First-principles data

compound, symmetry, system, functional, remark, theoretical Eg [eV], observed
Pd(IO3)2, "Pbca, orthorhombic", after r2SCAN+rVV10 structural relaxation, r2SCAN0, -, 3.91, -
GdB6, "Pm-3m, cubic", -, PBE0, -, 0.00, -
GdMnO3, "Pnma, orthorhombic", -, HSEsol, -, 2.06, band gap = 1.2 eV (UV-visible absorption)
K3SmAs2S8, "C2/c, monoclinic", after r2SCAN+rVV10 structural relaxation, r2SCAN0, 4f levels left out, 3.66, band gap = 2.2 eV (UV/vis/NIR spectroscopy)
Heusler Ru2HfSn, Fm-3m, -, HSEsol, -, 0.34, -
chalcopyrite-type ZnGeP2, -, r2SCAN-optimized structure, DD-RSH-CAM with spin-orbit coupling, -, 1.89, "band gap = 2.0 eV (single crystal, absorption edge and electroreflectance)"
β-Na2S2, "P63/mmc, hexagonal", -, HSE06, -, 2.39, -
CdCl2-type CoCl2, R-3m, on the r2SCAN+U+rVV10 structure, LAK, -, 1.77, "optical gap = 3.35 eV (single crystal, charge-transfer absorption edge)"
monoclinic CrS, -, -, revTPSS, -, 0.00, -
cubic NiS2, -, r2SCAN-optimized structure, PBEsol with ACBN0's U's, -, 1.02, band gap = 0.3 eV (pyrite)
B1 YN, -, r2SCAN-optimized structure, HSE06, -, 1.09, band gap = 1.5 eV
CaWO4, "I41/a, tetragonal", -, PBEsol, -, 4.08, -
CsB3O5, P212121, on the r2SCAN structure, r2SCANh, -, 6.99, optical gap = 7.42 eV (absorption edge)
HfGeO4, I41/a, -, revPBE, -, 3.99, -
gamma-Ge3N4, -, r2SCAN-optimized structure, DD-r2SCANH with spin-orbit coupling, -, 3.77, -
CuFeS2, I-42d, -, OFR2, -, 0.16, band gap = 0.53 eV
Sr2InNbO6, "P21/c, monoclinic", -, RPBE, -, 3.38, -
Pb5S2I6, "C2/m, monoclinic", after r2SCAN+rVV10 structural relaxation, G₀W₀@r2SCAN, -, 2.79, "optical gap = 2.0 eV (single crystal, 298 K, approximate value, reflectance)"
Tl2TeI6, "P21/c, monoclinic", -, HSE06, -, 2.24, optical gap = 1.47 eV (optical)
ZnS2, Pa-3, -, PBE0, -, 3.20, band gap = 2.7 eV
scheelite LiGdF4, -, -, PBE0, -, 10.76, -
BaCu2GeS4, "P3121, trigonal", -, optB88-vdW, -, 0.93, band gap = 2.49 eV (UV-vis diffuse reflectance)
rocksalt YbS, -, -, RPBE, -, 0.00, band gap = 1.3 eV
LiFePO4, "Pnma, orthorhombic", -, optB86b-vdW, -, 0.42, -
Li2SiO3, "Cmc21, orthorhombic", r2SCAN-optimized structure, evGW0, -, 9.37, -
Li2PbGeS4, "I-42m, tetragonal", r2SCAN-optimized structure, r2SCAN0, -, 3.96, band gap = 2.41 eV
rhombohedral CsGeCl3, R3m, on the r2SCAN+rVV10 structure, an optimally tuned hybrid with spin-orbit coupling, -, 3.31, -
rocksalt SrS, -, -, vdW-DF3-opt2, -, 2.37, band gap = 4.3 eV (face-centred cubic)
Fe2(SeO3)3, "P63/m, hexagonal", -, r2SCAN0, -, 5.04, -
tetragonal CsAuI3 perovskite, -, after r2SCAN+rVV10 structural relaxation, HSE06 with spin-orbit coupling, -, 0.73, band gap = 1.31 eV
Cs2SnP2Se6, P21/c, -, r2SCAN, -, 2.26, band gap = 2.06 eV (monoclinic)
LaPdBi, "F-43m, cubic", -, RPBE, -, 0.14, "band gap = 0.05 eV (polycrystal, thermal activation of resistivity above room temperature)"